Calculated properties

With PBEsol, we obtain for Nb$_{2}$Co (space group P-3m1, no. 164) ((0001) biaxial strain, ε = -1%) a density of states within about 0.2 eV of the Fermi energy of 0.895 states/eV per atom, a spin polarization near the Fermi level of 27.45 %, a largest local spin magnetic moment μ$_{spin}$ of 0.925 μ_B, a magnetocrystalline anisotropy energy (MAE, easy axis positive) of 0.021 meV/atom, a magneto-crystalline anisotropy energy (MAE) per volume (positive values favour an easy axis) of 0.229 MJ/m³ and a μ$_{orb}$ of the most magnetic element of 0.049 μ_B.

In the lab, Sb2Se2Te (R3m) shows a volume of 28.79 Å³/atom (diffraction). Calculations on Sb$_{2}$Se$_{2}$Te (space group R-3m, no. 166) with HSE06+D3 yield a V/N of 28.7 Å³/atom.

With r2SCAN, we obtain for Pd$_{4}$AgCuAl$_{2}$ (space group R-3m, no. 166) a density of states within about 0.2 eV of the Fermi energy of 0.379 states/eV per atom.

With PBEsol, we obtain for La$_{3}$Cu$_{2}$Ge$_{4}$ (space group C2/m, no. 12) (uniaxially strained by +1.2% along [100]) a V/N of 21.8 Å³/atom.

Calculations on tetragonal ZnV$_{2}$O$_{4}$ (+3% biaxial (100) strain at constant perpendicular cell length) with HSE06 yield a net spin moment of 0.00 μB per atom.

Calculations on YPt2Sn (space group P63/mmc) (+3% uniaxial strain along [1-100], other dimensions held) with r2SCAN yield a density of states within about 0.2 eV of the Fermi energy of 0.430 states/eV per atom, an E(ε) − E(0) of 12.30 meV/atom and a uniaxial stress (+ tensile, − compressive) of 6.220 GPa.

Calculations on Hf3Zr3PtCu (space group R3) with optPBE-vdW yield a density of states within about 0.2 eV of the Fermi energy of 1.239 states/eV per atom.

Calculations on CrGa (space group Fd-3m, no. 227) (same cell size and shape as CrAl) with HISS yield a computed band gap E$_{g}$ of 0.00 eV.

Calculations on C$_{6}$H$_{16}$Al$_{2}$Cl$_{4}$N$_{2}$ (space group P-1, no. 2) (uniaxially strained by +0.5% along [010]) with r²SCAN+D3(BJ) yield a computed minimum direct band gap of 6.330 eV.

Calculations on Mg$_{2}$SnSiN$_{4}$ (space group I-4, no. 82) with DD-PBE0 yield a computed band gap E$_{g}$ of 3.73 eV.

In experiments on GeSe (Pnma), the band gap is 1.0 eV (single crystal, optical absorption). Calculations on GeSe (space group I4/mmm, no. 139) with LDA yield a computed band gap E$_{g}$ of 0.00 eV.

Calculations on RuGe$_{2}$ (space group P4/mmm, no. 123) with PBEsol yield an elastic-constant Debye temperature T$_{D}$ of 383.5 K.

With SOGGA, we obtain for KAlTe$_{2}$ (space group P4$_{2}$/m, no. 84) a hole conductivity effective mass (directional harmonic mean) of 0.830 m_e.

Calculations on Mg$_{2}$Sc$_{2}$Pt$_{3}$ (space group R-3m, no. 166) ((0001) biaxial strain, ε = +3%) with PBEsol yield a density of states within about 0.2 eV of the Fermi energy of 0.565 states/eV per atom, an E(ε) − E(0) of 20.31 meV/atom and an average in-plane normal stress (+ tensile, − compressive) of 5.821 GPa.

With MS-B86bl, we obtain for U$_{4}$ReOsAl$_{6}$ (space group P-3m1, no. 164) (uniaxially strained by +3% along [0001]) a net spin moment of 0.73 μB per atom.

As measured, ZnP2 (P21/c) has a hole mass of 4.27 m_e (along a, exciton reflectivity and transmission spectra). Calculations on ZnP2 (space group Pna21) with r2SCAN (remark: doubtful) yield a hole conductivity effective mass (directional harmonic mean) of 0.414 m_e.